Simulation summary

| Crystal | Symmetry | Case | Method | Remark | Result | observed |
|---|---|---|---|---|---|---|
| cubic MgO2 | - | nickel on the magnesium site, 1 in 16 | DD-PBE0 | - | calculated largest eigenvalue gap in the neighborhood of the Fermi level 7.850 eV; calculated highest occupied to lowest unoccupied eigenvalue gap 7.850 eV; net spin magnetic moment per cell 2 μ_B; largest local spin magnetic moment μ_spin 1.771 μ_B | MgO2 (Pa-3): optical gap 4.41 eV (nanostructure, UV-Vis absorption) |
| NbW4S5Se5 | - | As substituting for Se (site 1 of 5) in a sheet, 1 in 10 | DFT-r2SCAN | - | calculated largest eigenvalue gap in the neighborhood of the Fermi level 1.421 eV; calculated highest occupied to lowest unoccupied eigenvalue gap 0.000 eV | - |
| Ba5Bi2O2 | C2/m, monoclinic | selenium on the bismuth site, 1 in 8 | DFT-HSE06 | - | calculated largest eigenvalue gap in the neighborhood of the Fermi level 0.867 eV; calculated highest occupied to lowest unoccupied eigenvalue gap 0.260 eV; net spin magnetic moment per cell 1 μ_B; largest local spin magnetic moment μ_spin 0.033 μ_B | - |
| BeHg6Te7 | R3 | neutral Te interstitial, 28-atom cell | HSE12 | - | calculated largest eigenvalue gap in the neighborhood of the Fermi level 1.254 eV; calculated highest occupied to lowest unoccupied eigenvalue gap 1.254 eV | - |
| keatite (SiO2) | P43212, tetragonal | - | r²SCAN+rVV10 | - | calculated largest eigenvalue gap in the neighborhood of the Fermi level 6.239 eV; calculated highest occupied to lowest unoccupied eigenvalue gap 6.239 eV | SiO2 (phase not stated): band gap 9.0 eV (300 K) |
| TaRuFeAl | F-43m, cubic | osmium on the iron site, 1 in 8 | DFT-HSE06 | - | calculated largest eigenvalue gap in the neighborhood of the Fermi level 1.065 eV; calculated highest occupied to lowest unoccupied eigenvalue gap 1.065 eV | - |
| InGa5Al2N8 | C222 | neutral Ga-on-Al antisite, 32-atom cell | HISS | - | calculated largest eigenvalue gap in the neighborhood of the Fermi level 3.781 eV; calculated highest occupied to lowest unoccupied eigenvalue gap 3.781 eV | - |
| Ga3Al2N5 | Imm2, orthorhombic | cadmium on the gallium site (site 1 of 2), 1 in 15 | DFT-HSE06 | - | calculated largest eigenvalue gap in the neighborhood of the Fermi level 2.773 eV; calculated highest occupied to lowest unoccupied eigenvalue gap 0.518 eV; net spin magnetic moment per cell 1 μ_B; largest local spin magnetic moment μ_spin 0.339 μ_B | Al0.4Ga0.6N (alloy, wurtzite, P63mc): band gap 4.22 eV (film, 295 K, optical transmission) |
| Na2MnP2O7 | P-1 | - | HSE03 | - | calculated largest eigenvalue gap in the neighborhood of the Fermi level 4.692 eV; calculated highest occupied to lowest unoccupied eigenvalue gap 4.692 eV; largest local spin magnetic moment μ_spin 4.459 μ_B | - |
| Sr8AuP5 | I-4, tetragonal | oxygen on the phosphorus site (site 2 of 2), 1 in 10 | B1WC | - | calculated largest eigenvalue gap in the neighborhood of the Fermi level 0.868 eV; net spin magnetic moment per cell 1 μ_B; largest local spin magnetic moment μ_spin 0.046 μ_B | - |
| ilmenite NiTiO3 | - | platinum on the nickel site, 1 in 8 | DFT-HSE06 | not the ground state; doubtful | calculated largest eigenvalue gap in the neighborhood of the Fermi level 1.788 eV | - |
| pyrochlore In2Ge2O7 | - | boron on the germanium site, 1 in 8 | DFT-HSE06 | - | calculated largest eigenvalue gap in the neighborhood of the Fermi level 1.275 eV; calculated highest occupied to lowest unoccupied eigenvalue gap 0.894 eV; net spin magnetic moment per cell 1 μ_B; largest local spin magnetic moment μ_spin 0.526 μ_B | undoped In2Ge2O7 (C2/m): band gap 4.43 eV |
| Nb2Ir2GaBi | Fdd2, orthorhombic | cobalt on the iridium site, 1 in 8 | DFT-HSE06 | - | calculated largest eigenvalue gap in the neighborhood of the Fermi level 1.077 eV; calculated highest occupied to lowest unoccupied eigenvalue gap 1.077 eV | - |
| La2Ti2SiO9 | C2/m | In substituting for Ti (site 1 of 2), 1 in 4 | r²SCANh | doubtful | calculated largest eigenvalue gap in the neighborhood of the Fermi level 3.606 eV; net spin magnetic moment per cell 1 μ_B | - |
| YSc2InN4 | C2/m | Ti substituting for Y, 1 in 4 | DFT-HSE06 | - | calculated largest eigenvalue gap in the neighborhood of the Fermi level 1.607 eV; calculated highest occupied to lowest unoccupied eigenvalue gap 0.000 eV | - |
| Si5CGe4 | I-4 | B substituting for Si (next to 1 C), 1 in 15 | DFT-r2SCAN | - | calculated largest eigenvalue gap in the neighborhood of the Fermi level 0.668 eV; calculated highest occupied to lowest unoccupied eigenvalue gap 0.000 eV | - |
| HgZn4S2Te3 | R3m, rhombohedral | neutral tellurium antisite on the mercury site, 40-atom cell | DFT-r2SCAN | - | calculated largest eigenvalue gap in the neighborhood of the Fermi level 0.282 eV; calculated highest occupied to lowest unoccupied eigenvalue gap 0.282 eV | - |
| Ge5Si7 | P-4m2 | neutral Ge interstitial, 48-atom cell | DFT-PBEsol | - | calculated largest eigenvalue gap in the neighborhood of the Fermi level 0.233 eV; calculated highest occupied to lowest unoccupied eigenvalue gap 0.000 eV | - |
| θ-Al2O3 | C2/m | Ag substituting for Al (6-fold site), 1 in 12 | DFT-HSE06 | - | calculated largest eigenvalue gap in the neighborhood of the Fermi level 3.514 eV; calculated highest occupied to lowest unoccupied eigenvalue gap 2.224 eV; net spin magnetic moment per cell 2 μ_B; largest local spin magnetic moment μ_spin 0.796 μ_B | undoped Al2O3 (θ, C2/m): band gap 7.4 eV |
| Cs2PbCl2At2 | I4/mmm | - | DFT (LDA) | - | calculated largest eigenvalue gap in the neighborhood of the Fermi level 2.035 eV; calculated highest occupied to lowest unoccupied eigenvalue gap 2.035 eV | - |
| γ-Li3PS4 | - | neutral vacancy on the lithium sublattice (site 2 of 2), 32-atom cell | DFT-HSE06 | - | calculated largest eigenvalue gap in the neighborhood of the Fermi level 3.504 eV; calculated highest occupied to lowest unoccupied eigenvalue gap 0.203 eV; net spin magnetic moment per cell 1 μ_B; largest local spin magnetic moment μ_spin 0.219 μ_B | - |
| CuZrI6 | C2 | neutral Zr vacancy, 32-atom cell | DFT (LDA) | - | calculated largest eigenvalue gap in the neighborhood of the Fermi level 0.629 eV; calculated highest occupied to lowest unoccupied eigenvalue gap 0.000 eV | - |
| Cs2BaI4 | C2/m, monoclinic | neutral vacancy on the barium sublattice, 28-atom cell | DFT-HSE06 | - | calculated largest eigenvalue gap in the neighborhood of the Fermi level 2.398 eV; calculated highest occupied to lowest unoccupied eigenvalue gap 1.861 eV | - |
| Cd4Zn2S3Te3 | P1, triclinic | neutral vacancy on the cadmium sublattice (site 3 of 4), 24-atom cell | DFT-HSE06 | doubtful: the run may have ended in a false, metastable or unconverged electronic or spin state | calculated largest eigenvalue gap in the neighborhood of the Fermi level 1.408 eV; calculated highest occupied to lowest unoccupied eigenvalue gap 0.000 eV | - |
| InGaP2 | P-4m2, tetragonal | neutral phosphorus antisite on the indium site (site 1 of 2), 32-atom cell | MS-PBEl | doubtful: the cell, or its vacuum, may be too small for this result | calculated largest eigenvalue gap in the neighborhood of the Fermi level 0.608 eV; calculated highest occupied to lowest unoccupied eigenvalue gap 0.608 eV | InGaP2 (phase not stated): band gap 1.83 eV (p-type) |
| chalcopyrite CuAlSe2 | - | niobium on the copper site, 1 in 10 | TM | - | calculated largest eigenvalue gap in the neighborhood of the Fermi level 0.541 eV; calculated highest occupied to lowest unoccupied eigenvalue gap 0.000 eV | undoped CuAlSe2 (I-42d): band gap 2.7 eV |
| ZrO2 | Pca21, orthorhombic | platinum on the zirconium site, 1 in 16 | DFT-r2SCAN | - | calculated largest eigenvalue gap in the neighborhood of the Fermi level 2.796 eV; calculated highest occupied to lowest unoccupied eigenvalue gap 2.796 eV | undoped ZrO2 (phase not stated): band gap 5.8 eV |
| Sc3In3Ga2N8 | C2/m, monoclinic | neutral vacancy on the indium sublattice (site 2 of 2), 48-atom cell | DFT-HSE06 | - | calculated largest eigenvalue gap in the neighborhood of the Fermi level 1.788 eV; calculated highest occupied to lowest unoccupied eigenvalue gap 0.000 eV; net spin magnetic moment per cell 3 μ_B; largest local spin magnetic moment μ_spin 0.498 μ_B | - |
| K2PbSSe | P-1, triclinic | tellurium on the selenium site, 1 in 6 | DFT-HSE06 | - | calculated largest eigenvalue gap in the neighborhood of the Fermi level 1.695 eV; calculated highest occupied to lowest unoccupied eigenvalue gap 1.695 eV | - |
| corundum-type In2O3 | R-3c, rhombohedral | bismuth on the indium site, 1 in 16 | DD-r²SCANH | - | calculated largest eigenvalue gap in the neighborhood of the Fermi level 2.729 eV; calculated highest occupied to lowest unoccupied eigenvalue gap 2.729 eV | undoped In2O3 (corundum (α), R-3c): optical gap 3.7 eV |
| CdZnTe2 | P3m1, trigonal | silver on the zinc site, 1 in 9 | DFT-HSE06 | - | calculated largest eigenvalue gap in the neighborhood of the Fermi level 1.591 eV; calculated highest occupied to lowest unoccupied eigenvalue gap 0.000 eV | - |
| Sr2ZnO2I2 | C2/m, monoclinic | aluminum on the zinc site, 1 in 6 | EV93 | - | calculated largest eigenvalue gap in the neighborhood of the Fermi level 1.769 eV; calculated highest occupied to lowest unoccupied eigenvalue gap 1.022 eV | - |